Calculated properties

DFT (r2SCAN) run on trigonal Ta4Mg3O12F2 [#143] finished: ΔHf = -3.16 eV/atom
DFT (r2SCAN) run on hexagonal B2O2S [#193] finished: ΔHf = -1.80 eV/atom
DFT (r2SCAN) run on monoclinic silicon carbide [#4] finished: ΔHf = -0.23 eV/atom; vs experimental value: SiC (F-43m): formation enthalpy -73.1 kJ/mol, or -0.379 eV per atom (give or take 0.033, at 298 K)
DFT (r2SCAN) run on Cs2Rb3Sr2Ta2O8F3 [P-1] finished: ΔHf = -2.92 eV/atom
r²SCAN+rVV10 run on cubic Bi3Ba [#221] finished: ΔHf = -0.56 eV/atom
r²SCAN+rVV10 run on triclinic SnTiO2F4 [#2] finished: ΔHf = -2.98 eV/atom
DFT (r2SCAN) run on orthorhombic Sn2NaI3Br2 [#63] finished: ΔHf = -0.86 eV/atom
r²SCAN+rVV10 run on PbGaF7 [C2/m] finished: ΔHf = -2.46 eV/atom
hybrid DFT (HSE06) run on tetragonal CuAg2PS4 [#113] finished: ΔHf = -0.32 eV/atom
r²SCAN+rVV10 run on orthorhombic ZnNH2F [#25] finished: ΔHf = -1.05 eV/atom
r²SCAN+rVV10 run on orthorhombic PtNa2Se2 [#36] finished: ΔHf = -0.95 eV/atom
DFT (r2SCAN) run on monoclinic MnLi15O8 [#6] finished: ΔHf = -1.73 eV/atom
hybrid DFT (HSE06) run on Na3MoO4(OH) [Pnma] finished: ΔHf = -1.84 eV/atom
DFT (r2SCAN) run on monoclinic SnSi9 [#12] finished: ΔHf = 0.05 eV/atom
DFT (r2SCAN) run on orthorhombic Ir9O [#59] finished: ΔHf = 0.01 eV/atom
DFT (r2SCAN) run on trigonal Re3InN6 [#144] finished: ΔHf = -0.15 eV/atom